DFT results

* BaPtSn (space group P-6m2): DFT-r2SCAN a-axis length 4.608 Å, unit-cell parameter c 4.918 Å, mass density 8.284 g/cc, mean nearest-neighbour (NN) spacing 2.981 Å, mean nearest-neighbour (NN) distance of barium for a coordination number of 12 3.623 Å
* Hg1 In1 P1 Te1 (space group R3m): DFT-r2SCAN a-axis length 4.345 Å, unit-cell parameter c 22.08 Å, mass density 6.540 g/cc, mean nearest-neighbour (NN) spacing 2.602 Å, shortest P–neighbor distance in the first coordination shell 2.483 Å, maximum first-shell bond length around phosphorus 2.610 Å
* Ca3 N6 W2 (space group I4/mmm), biaxially strained by -3.6% in the (001) plane: DFT-r2SCAN a-axis length 3.745 Å, unit-cell parameter c 20.31 Å, mass density 6.668 g/cc, mean nearest-neighbour (NN) spacing 2.034 Å, shortest W–neighbor distance in the first coordination shell 1.834 Å, maximum first-shell bond length around tungsten 1.933 Å
* Mg2Sr (space group I41/amd): DFT-PBEsol a-axis length 6.355 Å, unit-cell parameter c 9.055 Å, mass density 2.474 g/cc, mean nearest-neighbour (NN) spacing 3.361 Å, mean nearest-neighbour (NN) distance of strontium for a coordination number of 16 3.777 Å
* Pd1 Ti5 (space group Cmmm), under uniaxial strain of +3% in the [100] direction: DFT-r2SCAN a-axis length 4.542 Å, b 13.87 Å, unit-cell parameter c 3.156 Å, mass density 5.778 g/cc, mean nearest-neighbour (NN) spacing 2.735 Å, shortest Pd–neighbor distance in the first coordination shell 2.696 Å
* Hf2 S1 Se1 Te2 (space group P3m1): rVV10 a-axis length 3.869 Å, unit-cell parameter c 12.88 Å, mass density 7.197 g/cc, mean nearest-neighbour (NN) spacing 2.731 Å
* Ge2 Si1 Sn1 (space group Pm), under uniaxial strain of +1% in the [010] direction: DFT-r2SCAN a-axis length 7.138 Å, b 4.174 Å, unit-cell parameter c 7.151 Å, mass density 4.822 g/cc, mean nearest-neighbour (NN) spacing 2.458 Å, shortest Si–neighbor distance in the first coordination shell 2.393 Å
* zinc-blende AlAs (space group F-43m): DFT-r2SCAN a-axis length 5.678 Å, mass density 3.697 g/cc, mean nearest-neighbour (NN) spacing 2.459 Å, shortest As–neighbor distance in the first coordination shell 2.459 Å, maximum first-shell bond length around arsenic 2.459 Å; vs measured: a = 5.662 Å (sphalerite, 298 K), density 3.7 g/cm³ (zincblende, 298 K)
* Al2PSb (space group R3m): DFT-r2SCAN a-axis length 4.113 Å, unit-cell parameter c 20.27 Å, mass density 3.467 g/cc, mean nearest-neighbour (NN) spacing 2.452 Å, shortest Sb–neighbor distance in the first coordination shell 2.592 Å, maximum first-shell bond length around antimony 2.662 Å
* Be2 Cd1 Te4 Zn1 (space group P3m1): DFT-r2SCAN a-axis length 4.210 Å, unit-cell parameter c 14.13 Å, mass density 5.407 g/cc, mean nearest-neighbour (NN) spacing 2.545 Å
* boron nitride (space group P-6m2), under uniaxial strain of +0.5% in the [0001] direction: r²SCAN+rVV10 a-axis length 2.500 Å, mass density 2.328 g/cc, mean nearest-neighbour (NN) spacing 1.444 Å, shortest B–neighbor distance in the first coordination shell 1.444 Å, maximum first-shell bond length around boron 1.444 Å, average transverse strain 0.000 %; vs measured: unstrained BN (phase not stated): density 2.27 g/cm³ (theoretical density); unstrained BN (α, hexagonal, P-6m2): a = 2.504, c = 6.661 Å
* SrTaF7 (space group P21/m): DFT-r2SCAN a-axis length 4.874 Å, b 7.218 Å, unit-cell parameter c 6.718 Å, mass density 5.658 g/cc, mean nearest-neighbour (NN) spacing 2.013 Å, ∠(a, c) of the conventional cell 94.30 deg; vs measured: a = 4.875, b = 7.196, c = 6.722 Å (cell quoted from ICSD 417254, on the paper's own axes)
* Al1 Cd1 Ga1 S1 Se3 (space group P1): DFT-r2SCAN a-axis length 5.742 Å, b 5.790 Å, unit-cell parameter c 6.676 Å, mass density 4.482 g/cc, mean nearest-neighbour (NN) spacing 2.371 Å, mean nearest-neighbour (NN) distance of selenium for a coordination number of 3 2.489 Å
* MgCdSSe (space group P3m1), at 3 GPa: DFT-r2SCAN a-axis length 4.119 Å, unit-cell parameter c 20.06 Å, mass density 4.188 g/cc, mean nearest-neighbour (NN) spacing 2.507 Å, shortest Cd–neighbor distance in the first coordination shell 2.506 Å, maximum first-shell bond length around cadmium 2.582 Å
* K2Li2SnTe4 (space group Fmm2), +2.4% biaxial strain in the (001) plane: DFT-r2SCAN a-axis length 12.67 Å, b 12.80 Å, unit-cell parameter c 7.450 Å, mass density 3.964 g/cc, mean nearest-neighbour (NN) spacing 2.986 Å, shortest Sn–neighbor distance in the first coordination shell 2.775 Å
* chalcopyrite cadmium germanium diarsenide (space group I-42d): DFT-PBEsol a-axis length 5.942 Å, unit-cell parameter c 11.31 Å, mass density 5.569 g/cc, mean nearest-neighbour (NN) spacing 2.491 Å, mean nearest-neighbour (NN) distance of cadmium for a coordination number of 4 2.623 Å; vs measured: a = 5.943 Å, density 5.6 g/cm³ (crystalline state)
* indium orthophosphate (space group I-4): DFT-HSE06 a-axis length 5.282 Å, unit-cell parameter c 7.785 Å, mass density 3.208 g/cc, mean nearest-neighbour (NN) spacing 1.612 Å; vs measured: InPO4 (orthorhombic, Cmcm): density 4.828 g/cm³
* Ca1 F1 O4 Ru1 (space group C2/m): DFT-PBEsol a-axis length 9.465 Å, b 7.510 Å, unit-cell parameter c 7.012 Å, mass density 3.128 g/cc, mean nearest-neighbour (NN) spacing 1.843 Å, ∠(a, c) of the conventional cell 107.3 deg
* Ge2 Si5 Sn1 (space group P3m1): DFT-r2SCAN a-axis length 3.958 Å, unit-cell parameter c 13.17 Å, mass density 3.757 g/cc, mean nearest-neighbour (NN) spacing 2.406 Å
* B1 Cl1 Se1 (space group Amm2), under uniaxial strain of +1% in the [010] direction: HSE06+D3 a-axis length 3.202 Å, b 7.641 Å, unit-cell parameter c 6.504 Å, mass density 2.613 g/cc, mean nearest-neighbour (NN) spacing 1.799 Å, shortest Se–neighbor distance in the first coordination shell 1.961 Å
* α-anhydrous beryllium sulfate, P = 4.5 GPa: DFT-PBEsol a-axis length 4.262 Å, unit-cell parameter c 6.922 Å, mass density 2.776 g/cc, mean nearest-neighbour (NN) spacing 1.501 Å, shortest O–neighbor distance in the first coordination shell 1.479 Å, maximum first-shell bond length around oxygen 1.608 Å; vs measured: BeSO4 (tetragonal, I-4) at ambient pressure: a = 4.493, c = 6.894 Å, density 2.443 g/cm³ (298 K)
* chalcopyrite beryllium silicon nitride, P = 10 GPa: DFT-r2SCAN a-axis length 3.997 Å, unit-cell parameter c 8.028 Å, mass density 3.372 g/cc, mean nearest-neighbour (NN) spacing 1.729 Å, shortest Si–neighbor distance in the first coordination shell 1.725 Å, maximum first-shell bond length around silicon 1.725 Å; vs measured: BeSiN2 (wurtzite, P63mc) at ambient pressure: density 3.12 g/cm³ (pycnometric)
* pseudobrookite-type dialuminium titanium pentaoxide, under uniaxial strain of -2% in the [001] direction: DFT-r2SCAN a-axis length 3.622 Å, b 9.366 Å, unit-cell parameter c 9.477 Å, mass density 3.757 g/cc, mean nearest-neighbour (NN) spacing 1.853 Å, shortest Ti–neighbor distance in the first coordination shell 1.828 Å; vs measured: Al2TiO5 (pseudobrookite, Cmcm): a = 3.6 Å (Cmcm setting, single-crystal X-ray diffraction, on the paper's own axes); unstrained Al2TiO5 (tialite, Cmcm): density 3770 kg/m³
* elemental nitrogen (space group C2/c): rVV10 a-axis length 6.201 Å, b 3.960 Å, unit-cell parameter c 6.918 Å, mass density 1.169 g/cc, mean nearest-neighbour (NN) spacing 1.104 Å, ∠(a, c) of the conventional cell 110.5 deg; vs measured: N2 (solid, Pa-3): density 1.026 g/cm³ (solid, low temperature)
* Bi2 O1 S2 (space group C2/m): r²SCAN+D3(BJ) a-axis length 10.98 Å, b 4.107 Å, unit-cell parameter c 10.56 Å, mass density 7.102 g/cc, mean nearest-neighbour (NN) spacing 2.402 Å, ∠(a, c) of the conventional cell 102.1 deg
* Hf2 Pd1 W1 (space group P4/mmm), under uniaxial strain of +1.5% in the [110] direction: DFT-r2SCAN a-axis length 3.333 Å, unit-cell parameter c 6.568 Å, mass density 14.73 g/cc, mean nearest-neighbour (NN) spacing 2.840 Å, shortest Hf–neighbor distance in the first coordination shell 2.825 Å, maximum first-shell bond length around hafnium 3.384 Å
* YPS (space group P2_1/m): DFT-r2SCAN a-axis length 5.038 Å, b 8.074 Å, unit-cell parameter c 7.342 Å, mass density 4.064 g/cc, mean nearest-neighbour (NN) spacing 1.725 Å, ∠(a, c) of the conventional cell 108.8 deg; vs measured: a = 5.036, b = 8.065, c = 7.327 Å (single crystal, single-crystal X-ray diffraction, on the paper's own axes); Y2Si2O7 (phase not stated): density 4.06 g/cm³
* Bi2 Fe1 (space group I4/mcm): DFT-PBEsol a-axis length 6.892 Å, unit-cell parameter c 5.605 Å, mass density 11.82 g/cc, mean nearest-neighbour (NN) spacing 2.889 Å
* MgGeAs2 (space group I-42d): DFT-r2SCAN a-axis length 5.957 Å, unit-cell parameter c 11.11 Å, mass density 4.157 g/cc, mean nearest-neighbour (NN) spacing 2.482 Å
* Ag2Al2Se3Te (space group C2), -2% biaxial strain in the (001) plane: DFT-r2SCAN a-axis length 12.39 Å, b 5.921 Å, unit-cell parameter c 6.285 Å, mass density 5.144 g/cc, mean nearest-neighbour (NN) spacing 2.483 Å, shortest Al–neighbor distance in the first coordination shell 2.388 Å
* Cl1 Lu1 Mo1 O4 (space group P-1), biaxially strained by +1% in the (001) plane: DFT-r2SCAN a-axis length 5.942 Å, b 6.530 Å, unit-cell parameter c 6.808 Å, mass density 5.193 g/cc, mean nearest-neighbour (NN) spacing 1.962 Å, shortest Cl–neighbor distance in the first coordination shell 2.685 Å; vs measured: Cl1 Lu1 Mo1 O4 (P-1): a = 5.914, c = 6.814 Å (on the paper's own axes)
* Ga1 Mg2 N4 P1 (space group Pmn2_1): DFT-r2SCAN a-axis length 6.144 Å, b 5.633 Å, unit-cell parameter c 5.075 Å, mass density 3.882 g/cc, mean nearest-neighbour (NN) spacing 1.780 Å, shortest N–neighbor distance in the first coordination shell 1.642 Å